First-principles data

Within DFT (r2SCAN), CdBiSr₂O₆ in P2₁/c, monoclinic is found to have a volume of 14.6 Å³ per atom.
Sn₆ZnMg₅Sb₁₂ in I-4, tetragonal was studied in DFT (r2SCAN), where its volume equals 34.2 Å³ per atom.
Within r2SCAN+rVV10, beta-sodium disulphide is found to have a volume of 21.5 Å³ per atom. Experiment gives Na2S2 (R-3m) a volume of 26.23 Å³/atom (diffraction).
tantalum triselenide in P2₁/m, monoclinic was studied in r2SCAN+rVV10, where its volume equals 22.6 Å³ per atom.